Calculated properties

Within LDA, SrNiSeO6 (space group P312) is found to have a C13 of 73.80 GPa, a C33 of 162.5 GPa, a C44 of 53.56 GPa, a ν_VRH of 0.296, a polycrystalline P-wave velocity of 6.479 km s⁻¹ and a transverse wave speed cT in a polycrystalline solid of 3.489 km s⁻¹.
Cd4HgSeTe4 (space group I-4, No. 82) was studied in GGA-PBEsol, where its C13 equals 37.67 GPa, its C33 equals 54.70 GPa, its C44 equals 20.35 GPa, its ν_VRH equals 0.351, its polycrystalline P-wave velocity equals 3.161 km s⁻¹ and its transverse wave speed cT in a polycrystalline solid equals 1.516 km s⁻¹.
D022 Ni3W was studied in GGA-PBEsol, where its C13 equals 215.7 GPa, its C33 equals 390.6 GPa, its C44 equals 160.3 GPa, its ν_VRH equals 0.320, its polycrystalline P-wave velocity equals 5.740 km s⁻¹ and its transverse wave speed cT in a polycrystalline solid equals 2.954 km s⁻¹.
Within GGA-PBEsol, AgInTe2 (silver indium ditelluride) (space group R3m, No. 160) is found to have a C13 of 27.99 GPa, a C33 of 63.09 GPa, a C44 of 9.78 GPa, a ν_VRH of 0.386, a polycrystalline P-wave velocity of 3.080 km s⁻¹ and a transverse wave speed cT in a polycrystalline solid of 1.329 km s⁻¹. In the lab, AgInTe2 (I-42d) shows a longitudinal speed of sound of 3.12 km/s (at room temperature, by ultrasonic pulse-echo, on a polycrystal). In the lab, AgInTe2 (diamond-like, I-42d) shows a transverse speed of sound of 1.516 km/s (ceramic, ultrasonic resonance interference).
Within LDA, HgCN2 (mercuric cyanamide) (space group R-3m, No. 166) is found to have a C13 of 91.12 GPa, a C33 of 234.0 GPa, a C44 of 10.00 GPa, a ν_VRH of 0.421, a polycrystalline P-wave velocity of 4.088 km s⁻¹ and a transverse wave speed cT in a polycrystalline solid of 1.506 km s⁻¹.
NbRh2Cu (space group P4/mmm) was studied in GGA-PBEsol, where its C13 equals 206.2 GPa, its C33 equals 354.0 GPa, its C44 equals 133.5 GPa, its ν_VRH equals 0.307, its polycrystalline P-wave velocity equals 6.000 km s⁻¹ and its transverse wave speed cT in a polycrystalline solid equals 3.169 km s⁻¹.
Within GGA-PBEsol, I6LaNa2Tl (space group R3, No. 146) is found to have a C13 of 11.11 GPa, a C33 of 17.93 GPa, a C44 of 5.16 GPa, a ν_VRH of 0.370, a polycrystalline P-wave velocity of 2.001 km s⁻¹ and a transverse wave speed cT in a polycrystalline solid of 0.908 km s⁻¹.
Within GGA-PBEsol, AsCa4ClTe2 (space group I4/mmm, No. 139) is found to have a C13 of 17.38 GPa, a C33 of 56.28 GPa, a C44 of 17.78 GPa, a ν_VRH of 0.242, a polycrystalline P-wave velocity of 4.283 km s⁻¹ and a transverse wave speed cT in a polycrystalline solid of 2.497 km s⁻¹.